According to r2SCAN, α-calcium dihydride (remark: without LO-TO splitting) has a highest zone-center phonon of 1170 cm-1.
At the HSE03 level, Ga1 Sn1 Ti4 [P-6m2] (remark: without LO-TO splitting) shows a highest zone-center phonon of 315 cm-1.
According to PET-OMat-S (machine-learned potential), Bi1 Ta1 Zn1 [I4/mmm] (remark: without LO-TO splitting) has a highest zone-center phonon of 169 cm-1.
At the r2SCAN level, silicon(IV) oxide [C2221] (+1.2% shear strain between [100] and [010]) (remark: without LO-TO splitting) shows a highest zone-center phonon of 1259 cm-1. As measured, unstrained SiO2 (rutile (stishovite), P42/mnm) has a highest zone-centre phonon of 967 cm⁻¹ (Raman scattering).
At the HSE06 level, rock salt zinc monosulfide (remark: without LO-TO splitting) shows a highest zone-center phonon of 74 cm-1. Measurements on ZnS (F-43m) find a highest zone-centre phonon of 277.5 cm⁻¹ (16 K, Raman scattering).
According to PBEsol, C1 Sn7 [Pmm2] (remark: without LO-TO splitting) has a highest zone-center phonon of 491 cm-1.
According to HSE06, C1 Ge3 Pb2 [Imm2] (on the lattice of Sn2Ge3C) (remark: without LO-TO splitting) has a highest zone-center phonon of 659 cm-1.
According to r2SCAN, Cu1 Hf1 Mo1 [P4/nmm] (remark: without LO-TO splitting) has a highest zone-center phonon of 281 cm-1.
According to GFN1-xTB (tight binding), Al1 As3 Ga3 P1 [P3m1] (remark: without LO-TO splitting) has a highest zone-center phonon of 340 cm-1.
At the PBEsol level, At3 Ca1 Na1 [P63/mmc] (at 3 GPa) (remark: without LO-TO splitting) shows a highest zone-center phonon of 277 cm-1.
At the PET-OMat-S (machine-learned potential) level, Cu1 S1 Sb1 [Pmn21] (remark: without LO-TO splitting) shows a highest zone-center phonon of 289 cm-1.
At the r2SCAN+D3(BJ) level, Ta2Se [P4/nmm] (+1.6% uniaxial strain along [100]) (remark: without LO-TO splitting) shows a highest zone-center phonon of 220 cm-1.